Compound  Space group  Case  experiment  Functional  Remark  Result
CoCu2  Fm-3m  -  -  EAM (force field)  -  volume 14.2 Å³ per atom
trigonal WMoS$_{3}$Se  #156  -  -  optB88-vdW  -  energy of formation -0.97 eV per atom
hexagonal cesium magnesium chloride  #194  -  -  PET-MAD-S 1.6 (machine-learned potential)  -  volume 28.6 Å³ per atom
Ta  Im-3m  at 5 GPa  Ta (Im-3m) at ambient pressure: plasma energy = 7.2 eV (295 K, Drude fit)  r2SCAN  -  density of states within about 0.2 eV of the Fermi level 1.224 states/eV per atom; mean Fermi velocity 6.360 10⁵ m/s; Drude plasma energy (mean over directions) 9.097 eV; resistivity times mean free path, ρλ (mean over directions) 4.223 10⁻¹⁶ Ω m²
monoclinic HfWO$_{5}$  #6  -  -  PET-OMat-S (machine-learned potential)  without LO-TO splitting  top optical phonon 855 cm⁻¹
W2Mo2Se7Te  P3m1  -  -  GFN1-xTB (tight binding)  doubtful: it relaxed to a cell whose proportions differ from the given one's by over 8%  mean electron mass 0.77 electron masses
open-framework Si (Si24)  Cmcm  -  Si (Fd-3m): volume = 20.02 Å³/atom (diffraction)  SCC-DFTB (tight binding)  -  volume 22.0 Å³ per atom
tetragonal MnHg$_{2}$F$_{6}$  #136  -  -  r2SCAN  -  net moment 0.55 μB per atom